{"formula": "orthorhombic selenium dioxide", "sg": "Pmc21", "experiment": "SeO2 (P42/mbc): refractive index 1.76 (at 589 nm)", "xc": "r2SCAN+D3(BJ)", "strong optical absorption onset E_onset at 10 μm⁻¹ [eV]": 4.460, "R at 589 nm [%]": 13.64, "refractive index at 589 nm": 2.171, "imaginary part of the refractive index at 589 nm": 0.000, "refractive index at 193 nm": 2.263, "imaginary part of the refractive index at 193 nm": 1.368}
{"formula": "monoclinic ZnYInGeN4", "sg": "C2", "xc": "r²SCAN", "strong optical absorption onset E_onset at 10 μm⁻¹ [eV]": 3.059, "R at 589 nm [%]": 23.12, "refractive index at 589 nm": 2.849, "imaginary part of the refractive index at 589 nm": 0.093, "refractive index at 193 nm": 2.132, "imaginary part of the refractive index at 193 nm": 1.649}
{"formula": "monoclinic Ag2ZnCoTeO6", "sg": "C2", "xc": "EV93", "strong optical absorption onset E_onset at 10 μm⁻¹ [eV]": 3.399, "R at 589 nm [%]": 15.04, "refractive index at 589 nm": 2.260, "imaginary part of the refractive index at 589 nm": 0.111, "refractive index at 193 nm": 1.696, "imaginary part of the refractive index at 193 nm": 1.103}
{"formula": "ullmannite-type IrSbSe", "sg": "P213", "xc": "TASK", "strong optical absorption onset E_onset at 10 μm⁻¹ [eV]": 2.260, "R at 589 nm [%]": 42.08, "refractive index at 589 nm": 4.674, "imaginary part of the refractive index at 589 nm": 0.295, "refractive index at 193 nm": 1.875, "imaginary part of the refractive index at 193 nm": 2.408}
{"formula": "SnSiC4N8", "sg": "P-43m", "xc": "r²SCAN", "strong optical absorption onset E_onset at 10 μm⁻¹ [eV]": 5.168, "R at 589 nm [%]": 5.606, "refractive index at 589 nm": 1.620, "imaginary part of the refractive index at 589 nm": 0.000, "refractive index at 193 nm": 1.886, "imaginary part of the refractive index at 193 nm": 1.245}
{"formula": "monoclinic PbCdSnSe3", "sg": "C2", "xc": "mTASK", "strong optical absorption onset E_onset at 10 μm⁻¹ [eV]": 1.881, "R at 589 nm [%]": 41.14, "refractive index at 589 nm": 4.284, "imaginary part of the refractive index at 589 nm": 1.092, "refractive index at 193 nm": 1.002, "imaginary part of the refractive index at 193 nm": 1.792}
{"formula": "delafossite CuGaO2", "sg": "R-3m", "case": "P substituting for Ga, 14.3% P", "xc": "GGA-PBEsol", "strong optical absorption onset E_onset at 10 μm⁻¹ [eV]": 2.535, "R at 589 nm [%]": 22.89, "refractive index at 589 nm": 2.815, "imaginary part of the refractive index at 589 nm": 0.222, "refractive index at 193 nm": 1.768, "imaginary part of the refractive index at 193 nm": 1.020}
{"formula": "MgSbSe3", "sg": "R-3", "xc": "CAM-B3LYP", "strong optical absorption onset E_onset at 10 μm⁻¹ [eV]": 4.751, "R at 589 nm [%]": 17.50, "refractive index at 589 nm": 2.438, "imaginary part of the refractive index at 589 nm": 0.000, "refractive index at 193 nm": 2.675, "imaginary part of the refractive index at 193 nm": 0.770}
{"formula": "monoclinic Ga2SeSTe", "sg": "Cc", "xc": "mBJ", "strong optical absorption onset E_onset at 10 μm⁻¹ [eV]": 3.132, "R at 589 nm [%]": 20.44, "refractive index at 589 nm": 2.650, "imaginary part of the refractive index at 589 nm": 0.000, "refractive index at 193 nm": 2.051, "imaginary part of the refractive index at 193 nm": 1.826}
{"formula": "In4Sn3O12", "sg": "P1", "xc": "r²SCAN", "strong optical absorption onset E_onset at 10 μm⁻¹ [eV]": 3.612, "R at 589 nm [%]": 13.92, "refractive index at 589 nm": 2.189, "imaginary part of the refractive index at 589 nm": 0.048, "refractive index at 193 nm": 2.165, "imaginary part of the refractive index at 193 nm": 0.580}
{"formula": "monoclinic PbMgSnSe3", "sg": "C2", "xc": "HSE06", "strong optical absorption onset E_onset at 10 μm⁻¹ [eV]": 1.921, "R at 589 nm [%]": 40.67, "refractive index at 589 nm": 4.351, "imaginary part of the refractive index at 589 nm": 0.837, "refractive index at 193 nm": 1.410, "imaginary part of the refractive index at 193 nm": 1.693}
{"formula": "tetragonal ordered Mg0.125Zn0.875O", "sg": "I-4m2", "case": "Cu-for-Zn substitution (site 2 of 2), 1 in 14", "xc": "r²SCAN", "strong optical absorption onset E_onset at 10 μm⁻¹ [eV]": 2.838, "R at 589 nm [%]": 12.65, "refractive index at 589 nm": 2.028, "imaginary part of the refractive index at 589 nm": 0.344, "refractive index at 193 nm": 1.972, "imaginary part of the refractive index at 193 nm": 0.431}
{"formula": "monoclinic Mg3Cd2BeS3Te3", "sg": "Cm", "xc": "HSE06", "strong optical absorption onset E_onset at 10 μm⁻¹ [eV]": 3.928, "R at 589 nm [%]": 17.42, "refractive index at 589 nm": 2.433, "imaginary part of the refractive index at 589 nm": 0.000, "refractive index at 193 nm": 2.401, "imaginary part of the refractive index at 193 nm": 1.890}
{"formula": "orthorhombic In5P3S3", "sg": "Pmm2", "xc": "GGA-PBEsol", "strong optical absorption onset E_onset at 10 μm⁻¹ [eV]": 2.296, "R at 589 nm [%]": 30.25, "refractive index at 589 nm": 3.415, "imaginary part of the refractive index at 589 nm": 0.307, "refractive index at 193 nm": 1.454, "imaginary part of the refractive index at 193 nm": 2.288}
{"formula": "orthorhombic KNaAg2I4", "sg": "I222", "xc": "HSE06", "strong optical absorption onset E_onset at 10 μm⁻¹ [eV]": 3.960, "R at 589 nm [%]": 11.38, "refractive index at 589 nm": 2.018, "imaginary part of the refractive index at 589 nm": 0.000, "refractive index at 193 nm": 2.139, "imaginary part of the refractive index at 193 nm": 0.900}
{"formula": "monoclinic SnSiS2Te2", "sg": "P21", "xc": "LDA", "strong optical absorption onset E_onset at 10 μm⁻¹ [eV]": 1.387, "R at 589 nm [%]": 33.70, "refractive index at 589 nm": 3.448, "imaginary part of the refractive index at 589 nm": 1.009, "refractive index at 193 nm": 1.750, "imaginary part of the refractive index at 193 nm": 1.956}
{"formula": "trigonal barium orthothiophosphate", "sg": "P-3m1", "xc": "rSCAN", "strong optical absorption onset E_onset at 10 μm⁻¹ [eV]": 3.757, "R at 589 nm [%]": 17.18, "refractive index at 589 nm": 2.416, "imaginary part of the refractive index at 589 nm": 0.000, "refractive index at 193 nm": 2.233, "imaginary part of the refractive index at 193 nm": 1.685}
{"formula": "SnGe3O6", "sg": "R3", "xc": "rev-vdW-DF2", "strong optical absorption onset E_onset at 10 μm⁻¹ [eV]": 3.256, "R at 589 nm [%]": 15.88, "refractive index at 589 nm": 2.325, "imaginary part of the refractive index at 589 nm": 0.000, "refractive index at 193 nm": 1.996, "imaginary part of the refractive index at 193 nm": 0.803}
{"formula": "sinoite (disilicon dinitride oxide)", "experiment": "refractive index 1.855 (at 589 nm, middle principal value)", "xc": "TM", "strong optical absorption onset E_onset at 10 μm⁻¹ [eV]": 6.669, "R at 589 nm [%]": 9.125, "refractive index at 589 nm": 1.866, "imaginary part of the refractive index at 589 nm": 0.000, "refractive index at 193 nm": 2.403, "imaginary part of the refractive index at 193 nm": 0.058}
{"formula": "tetragonal yttrium oxybromide", "sg": "P4/nmm", "xc": "r²SCAN", "strong optical absorption onset E_onset at 10 μm⁻¹ [eV]": 5.801, "R at 589 nm [%]": 11.96, "refractive index at 589 nm": 2.057, "imaginary part of the refractive index at 589 nm": 0.000, "refractive index at 193 nm": 3.157, "imaginary part of the refractive index at 193 nm": 0.852}
{"formula": "monoclinic ordered Al1.5Ga2.5C3", "sg": "Pm", "xc": "LAK", "strong optical absorption onset E_onset at 10 μm⁻¹ [eV]": 3.365, "R at 589 nm [%]": 25.66, "refractive index at 589 nm": 3.054, "imaginary part of the refractive index at 589 nm": 0.010, "refractive index at 193 nm": 2.405, "imaginary part of the refractive index at 193 nm": 2.003}
{"formula": "pyrochlore Lu2Ti2O7", "sg": "Fd-3m", "xc": "r²SCAN", "strong optical absorption onset E_onset at 10 μm⁻¹ [eV]": 3.469, "R at 589 nm [%]": 17.89, "refractive index at 589 nm": 2.466, "imaginary part of the refractive index at 589 nm": 0.000, "refractive index at 193 nm": 2.746}
{"formula": "orthorhombic sodium thioarsenate", "sg": "Pmn21", "xc": "r2SCANh", "strong optical absorption onset E_onset at 10 μm⁻¹ [eV]": 3.988, "R at 589 nm [%]": 10.55, "refractive index at 589 nm": 1.962, "imaginary part of the refractive index at 589 nm": 0.000, "refractive index at 193 nm": 2.184, "imaginary part of the refractive index at 193 nm": 0.844}
{"formula": "beta-beryllium oxide", "case": "Ge-for-Be substitution, 1 in 16", "xc": "SOGGA11", "strong optical absorption onset E_onset at 10 μm⁻¹ [eV]": 3.615, "R at 589 nm [%]": 9.464, "refractive index at 589 nm": 1.889, "imaginary part of the refractive index at 589 nm": 0.000, "refractive index at 193 nm": 2.019, "imaginary part of the refractive index at 193 nm": 0.032}